| Formula | Space group | Theory | Remark | Result | experiment |
|---|---|---|---|---|---|
| monoclinic Al5 N2 P1 Sb2 | Cm, #8 | MACE-MPA-0 (machine-learned potential) | doubtful: it relaxed to a cell whose proportions differ from the given one's by over 8% | isotropic shear modulus μ (Hill approximation) 32.97 GPa; E<sub>VRH</sub> 88.44 GPa; frequency of the highest optical mode at Γ in the computed cell 538.0 cm⁻¹; ν<sub>VRH</sub> 0.342; longitudinal sound velocity v<sub>l</sub> (polycrystalline) 5.880 km s⁻¹; S-wave velocity of the polycrystalline material 2.885 km s⁻¹ | - |
| tetragonal Ca1 Cs2 Mg1 Sb2 | P-4m2, #115 | PET-MAD-S 1.6 (machine-learned potential) | - | isotropic shear modulus μ (Hill approximation) 11.87 GPa; E<sub>VRH</sub> 29.42 GPa; elastic stiffness coefficient c<sub>11</sub> 40.06 GPa; elastic stiffness coefficient c<sub>12</sub> 6.42 GPa; elastic stiffness coefficient c<sub>13</sub> 12.20 GPa; elastic stiffness coefficient c<sub>33</sub> 28.14 GPa | - |
| monoclinic K2 S3 Se1 Sn1 Th1 | Pm, #6 | PET-MAD-S 1.6+D3(BJ) (machine-learned potential) | - | isotropic shear modulus μ (Hill approximation) 24.75 GPa; E<sub>VRH</sub> 60.71 GPa; frequency of the highest optical mode at Γ in the computed cell 283.9 cm⁻¹; formation energy referenced to the P2/m phases of K<sub>2</sub>ThSnSe<sub>4</sub> and K<sub>2</sub>ThSnS<sub>4</sub> 9.246 meV per atom; ν<sub>VRH</sub> 0.226; longitudinal sound velocity v<sub>l</sub> (polycrystalline) 3.973 km s⁻¹ | - |
| hexagonal C2 P1 Sn1 Ti4 | P-6m2, #187 | PET-OMAD-S (machine-learned potential) | - | isotropic shear modulus μ (Hill approximation) 100.4 GPa; E<sub>VRH</sub> 247.3 GPa; elastic stiffness coefficient c<sub>11</sub> 262.9 GPa; elastic stiffness coefficient c<sub>12</sub> 96.63 GPa; elastic stiffness coefficient c<sub>13</sub> 93.79 GPa; elastic stiffness coefficient c<sub>33</sub> 290.7 GPa | - |
| In7P5Sb2 | R3m | PET-OMat-S (machine-learned potential) | - | isotropic shear modulus μ (Hill approximation) 23.52 GPa; E<sub>VRH</sub> 60.76 GPa; elastic stiffness coefficient c<sub>11</sub> 83.83 GPa; elastic stiffness coefficient c<sub>12</sub> 31.08 GPa; elastic stiffness coefficient c<sub>13</sub> 27.93 GPa; elastic stiffness coefficient c<sub>33</sub> 96.36 GPa | - |
| cubic Ga1 Zr3 | Pm-3n, #223 | MACE-MPA-0 (machine-learned potential) | - | isotropic shear modulus μ (Hill approximation) 50.40 GPa; E<sub>VRH</sub> 129.4 GPa; elastic stiffness coefficient c<sub>11</sub> 183.4 GPa; elastic stiffness coefficient c<sub>12</sub> 57.88 GPa; elastic stiffness coefficient c<sub>44</sub> 43.51 GPa; ν<sub>VRH</sub> 0.284 | - |
| cubic Sc1 Ti1 W4 | F-43m, #216 | PET-OMAD-S (machine-learned potential) | - | isotropic shear modulus μ (Hill approximation) 82.55 GPa; E<sub>VRH</sub> 218.1 GPa; elastic stiffness coefficient c<sub>11</sub> 293.1 GPa; elastic stiffness coefficient c<sub>12</sub> 158.3 GPa; elastic stiffness coefficient c<sub>44</sub> 94.53 GPa; ν<sub>VRH</sub> 0.321 | - |
| rhombohedral ordered SnSe<sub>0.2</sub>Te<sub>0.8</sub> | R-3m, #166 | PBEsol | - | isotropic shear modulus μ (Hill approximation) 29.83 GPa; E<sub>VRH</sub> 74.27 GPa; elastic stiffness coefficient c<sub>11</sub> 87.01 GPa; elastic stiffness coefficient c<sub>12</sub> 21.84 GPa; elastic stiffness coefficient c<sub>13</sub> 37.45 GPa; elastic stiffness coefficient c<sub>33</sub> 69.43 GPa | - |
| tetragonal Ag1 Sr2 Zn1 | P4/mmm, #123 | MACE-MPA-0 (machine-learned potential) | - | isotropic shear modulus μ (Hill approximation) 16.09 GPa; E<sub>VRH</sub> 39.74 GPa; elastic stiffness coefficient c<sub>11</sub> 45.82 GPa; elastic stiffness coefficient c<sub>12</sub> 14.73 GPa; elastic stiffness coefficient c<sub>13</sub> 15.03 GPa; elastic stiffness coefficient c<sub>33</sub> 43.55 GPa | - |
| orthorhombic Cs4 K2 Rb2 S1 Se3 | Fmm2, #42 | HISS | - | isotropic shear modulus μ (Hill approximation) 5.52 GPa; E<sub>VRH</sub> 14.78 GPa; frequency of the highest optical mode at Γ in the computed cell 150.8 cm⁻¹; formation energy referenced to the P-4m2 phases of Cs<sub>2</sub>KRbS<sub>2</sub> and Cs<sub>2</sub>KRbSe<sub>2</sub> 1.768 meV per atom; ν<sub>VRH</sub> 0.339; longitudinal sound velocity v<sub>l</sub> (polycrystalline) 2.630 km s⁻¹ | - |
| monoclinic C1 Si3 Sn1 | Cm, #8 | PET-OMAD-S (machine-learned potential) | - | isotropic shear modulus μ (Hill approximation) 57.07 GPa; E<sub>VRH</sub> 143.6 GPa; frequency of the highest optical mode at Γ in the computed cell 777.2 cm⁻¹; ν<sub>VRH</sub> 0.258; Vickers hardness (empirical model) 8.618 GPa; longitudinal sound velocity v<sub>l</sub> (polycrystalline) 6.586 km s⁻¹ | - |
| triclinic Cs2 Mg3 S8 Zr2 | P-1, #2 | MACE-MPA-0+D3(BJ) (machine-learned potential) | - | isotropic shear modulus μ (Hill approximation) 14.80 GPa; E<sub>VRH</sub> 36.98 GPa; ν<sub>VRH</sub> 0.250; longitudinal sound velocity v<sub>l</sub> (polycrystalline) 3.712 km s⁻¹; S-wave velocity of the polycrystalline material 2.144 km s⁻¹; Debye temperature from elastic constants 236.9 K | - |
| tetragonal Ni3 P4 Y2 | P-4m2, #115 | PET-OMat-S (machine-learned potential) | - | isotropic shear modulus μ (Hill approximation) 80.94 GPa; E<sub>VRH</sub> 201.2 GPa; elastic stiffness coefficient c<sub>11</sub> 237.1 GPa; elastic stiffness coefficient c<sub>12</sub> 66.02 GPa; elastic stiffness coefficient c<sub>13</sub> 88.49 GPa; elastic stiffness coefficient c<sub>33</sub> 215.3 GPa | - |
| tetragonal As1 Cs1 Hg4 P2 | P4/mmm, #123 | PBEsol | - | isotropic shear modulus μ (Hill approximation) 6.71 GPa; E<sub>VRH</sub> 18.57 GPa; elastic stiffness coefficient c<sub>11</sub> 41.44 GPa; elastic stiffness coefficient c<sub>12</sub> 28.40 GPa; elastic stiffness coefficient c<sub>13</sub> 20.73 GPa; elastic stiffness coefficient c<sub>33</sub> 28.71 GPa | - |
| orthorhombic C4 Hf1 Nb2 Ta1 | Pmmm, #47 | PET-MAD-S 1.6 (machine-learned potential) | - | isotropic shear modulus μ (Hill approximation) 166.7 GPa; E<sub>VRH</sub> 411.1 GPa; ν<sub>VRH</sub> 0.233; longitudinal sound velocity v<sub>l</sub> (polycrystalline) 6.675 km s⁻¹; S-wave velocity of the polycrystalline material 3.937 km s⁻¹; Debye temperature from elastic constants 576.2 K | - |
| rhombohedral Fr4 P2 Zn1 | R-3m, #166 | PET-MAD-S 1.6 (machine-learned potential) | - | isotropic shear modulus μ (Hill approximation) 7.20 GPa; E<sub>VRH</sub> 18.87 GPa; elastic stiffness coefficient c<sub>11</sub> 28.68 GPa; elastic stiffness coefficient c<sub>12</sub> 14.09 GPa; elastic stiffness coefficient c<sub>13</sub> 8.04 GPa; elastic stiffness coefficient c<sub>33</sub> 32.46 GPa | - |
| BaMg2AgAu | I4mm | PET-OMat-S (machine-learned potential) | - | isotropic shear modulus μ (Hill approximation) 14.34 GPa; E<sub>VRH</sub> 38.14 GPa; elastic stiffness coefficient c<sub>11</sub> 49.51 GPa; elastic stiffness coefficient c<sub>12</sub> 30.05 GPa; elastic stiffness coefficient c<sub>13</sub> 30.52 GPa; elastic stiffness coefficient c<sub>33</sub> 55.80 GPa | - |
| tetragonal Ta1 Ti2 W2 | I4/mmm, #139 | EAM (force field) | - | isotropic shear modulus μ (Hill approximation) 81.81 GPa; E<sub>VRH</sub> 213.1 GPa; elastic stiffness coefficient c<sub>11</sub> 275.8 GPa; elastic stiffness coefficient c<sub>12</sub> 147.4 GPa; elastic stiffness coefficient c<sub>13</sub> 143.4 GPa; elastic stiffness coefficient c<sub>33</sub> 212.2 GPa | - |
| trigonal At3 K1 Rb2 | P-3m1, #164 | PET-MAD-S 1.6 (machine-learned potential) | - | isotropic shear modulus μ (Hill approximation) 2.40 GPa; E<sub>VRH</sub> 6.60 GPa; elastic stiffness coefficient c<sub>11</sub> 12.25 GPa; elastic stiffness coefficient c<sub>12</sub> 5.47 GPa; elastic stiffness coefficient c<sub>13</sub> 8.84 GPa; elastic stiffness coefficient c<sub>33</sub> 10.22 GPa | - |
| trigonal Al8 Ca1 La3 | P3m1, #156 | PET-MAD-S 1.6 (machine-learned potential) | - | isotropic shear modulus μ (Hill approximation) 34.69 GPa; E<sub>VRH</sub> 85.99 GPa; elastic stiffness coefficient c<sub>11</sub> 102.1 GPa; elastic stiffness coefficient c<sub>12</sub> 30.07 GPa; elastic stiffness coefficient c<sub>13</sub> 37.92 GPa; elastic stiffness coefficient c<sub>33</sub> 80.34 GPa | - |
| rhombohedral Hg6 S2 Se5 Zn1 | R3m, #160 | PBEsol | - | isotropic shear modulus μ (Hill approximation) 15.63 GPa; E<sub>VRH</sub> 42.83 GPa; elastic stiffness coefficient c<sub>11</sub> 79.25 GPa; elastic stiffness coefficient c<sub>12</sub> 42.70 GPa; elastic stiffness coefficient c<sub>13</sub> 39.96 GPa; elastic stiffness coefficient c<sub>33</sub> 90.67 GPa | - |
| tetragonal Au8 Sc2 Ti1 Zr1 | I4/mmm, #139 | PET-OMat-S (machine-learned potential) | - | isotropic shear modulus μ (Hill approximation) 48.91 GPa; E<sub>VRH</sub> 130.5 GPa; elastic stiffness coefficient c<sub>11</sub> 229.0 GPa; elastic stiffness coefficient c<sub>12</sub> 55.28 GPa; elastic stiffness coefficient c<sub>13</sub> 93.35 GPa; elastic stiffness coefficient c<sub>33</sub> 250.1 GPa | - |
| rhombohedral ordered ZnSe<sub>0.2</sub>Te<sub>0.8</sub> | R3m, #160 | Stillinger-Weber (force field) | - | isotropic shear modulus μ (Hill approximation) 24.29 GPa; E<sub>VRH</sub> 64.33 GPa; elastic stiffness coefficient c<sub>11</sub> 96.08 GPa; elastic stiffness coefficient c<sub>12</sub> 46.28 GPa; elastic stiffness coefficient c<sub>13</sub> 41.54 GPa; elastic stiffness coefficient c<sub>33</sub> 97.53 GPa | - |
| trigonal Cr1 F6 In1 Sn1 | P3, #143 | rVV10 | - | isotropic shear modulus μ (Hill approximation) 11.98 GPa; E<sub>VRH</sub> 30.55 GPa; elastic stiffness coefficient c<sub>11</sub> 57.22 GPa; elastic stiffness coefficient c<sub>12</sub> 33.63 GPa; elastic stiffness coefficient c<sub>13</sub> 12.40 GPa; elastic stiffness coefficient c<sub>33</sub> 18.42 GPa | - |
| monoclinic ordered In<sub>0.25</sub>Al<sub>0.75</sub>As | Pm, #6 | PET-OMAD-S (machine-learned potential) | - | isotropic shear modulus μ (Hill approximation) 32.30 GPa; E<sub>VRH</sub> 82.83 GPa; ν<sub>VRH</sub> 0.282; Vickers hardness (empirical model) 4.877 GPa; longitudinal sound velocity v<sub>l</sub> (polycrystalline) 4.995 km s⁻¹; S-wave velocity of the polycrystalline material 2.752 km s⁻¹ | - |
| alpha-quartz GeO2 | P3221 | PET-OMAD-S (machine-learned potential) | - | isotropic shear modulus μ (Hill approximation) 24.19 GPa; E<sub>VRH</sub> 59.22 GPa; elastic stiffness coefficient c<sub>11</sub> 53.32 GPa; elastic stiffness coefficient c<sub>12</sub> 20.04 GPa; elastic stiffness coefficient c<sub>13</sub> 21.63 GPa; elastic stiffness coefficient c<sub>33</sub> 101.4 GPa | C11 68.1 GPa (single crystal, Brillouin scattering), C12 25.1 GPa (single crystal, Brillouin scattering), C13 32 GPa (single crystal, Brillouin scattering), C33 118.8 GPa (single crystal, Brillouin scattering); GeO2 (amorphous): Young's modulus 43 GPa; GeO2 (amorphous, vitreous): shear modulus 18.9 GPa (77 K) |
| orthorhombic Ir2 La2 Ni1 | Immm, #71 | PET-OMat-S (machine-learned potential) | - | isotropic shear modulus μ (Hill approximation) 27.05 GPa; E<sub>VRH</sub> 74.89 GPa; ν<sub>VRH</sub> 0.384; longitudinal sound velocity v<sub>l</sub> (polycrystalline) 3.566 km s⁻¹; S-wave velocity of the polycrystalline material 1.547 km s⁻¹; Debye temperature from elastic constants 188.0 K | - |
| Ta4ZnGeC2 | P-6m2 | PET-OMAD-S (machine-learned potential) | - | isotropic shear modulus μ (Hill approximation) 91.40 GPa; E<sub>VRH</sub> 235.2 GPa; elastic stiffness coefficient c<sub>11</sub> 287.0 GPa; elastic stiffness coefficient c<sub>12</sub> 121.2 GPa; elastic stiffness coefficient c<sub>13</sub> 143.2 GPa; elastic stiffness coefficient c<sub>33</sub> 262.8 GPa | - |
| orthorhombic Bi1 Sb3 Sc4 | Cmmm, #65 | MACE-MPA-0 (machine-learned potential) | - | isotropic shear modulus μ (Hill approximation) 38.52 GPa; E<sub>VRH</sub> 96.37 GPa; ν<sub>VRH</sub> 0.251; longitudinal sound velocity v<sub>l</sub> (polycrystalline) 4.385 km s⁻¹; S-wave velocity of the polycrystalline material 2.529 km s⁻¹; Debye temperature from elastic constants 282.2 K | - |
| tetragonal Al1 Ti3 W2 | P4/mmm, #123 | PET-OMat-S (machine-learned potential) | - | isotropic shear modulus μ (Hill approximation) 42.56 GPa; E<sub>VRH</sub> 116.6 GPa; elastic stiffness coefficient c<sub>11</sub> 194.2 GPa; elastic stiffness coefficient c<sub>12</sub> 142.0 GPa; elastic stiffness coefficient c<sub>13</sub> 117.8 GPa; elastic stiffness coefficient c<sub>33</sub> 199.7 GPa | - |
| cubic Bi1 Ir1 Te1 | P2<sub>1</sub>3, #198 | PBEsol | - | isotropic shear modulus μ (Hill approximation) 71.01 GPa; E<sub>VRH</sub> 179.3 GPa; elastic stiffness coefficient c<sub>11</sub> 243.7 GPa; elastic stiffness coefficient c<sub>12</sub> 66.79 GPa; elastic stiffness coefficient c<sub>44</sub> 61.29 GPa | - |
| rhombohedral Cu3 S3 Sb1 Te1 | R3m, #160 | SevenNet-0 (machine-learned potential) | - | isotropic shear modulus μ (Hill approximation) 7.28 GPa; E<sub>VRH</sub> 20.95 GPa; frequency of the highest optical mode at Γ in the computed cell 251.3 cm⁻¹; formation energy referenced to the P-43m phases of Cu<sub>3</sub>SbS<sub>4</sub> and Cu<sub>3</sub>SbTe<sub>4</sub> 22.52 meV per atom; ν<sub>VRH</sub> 0.439; longitudinal sound velocity v<sub>l</sub> (polycrystalline) 3.635 km s⁻¹ | - |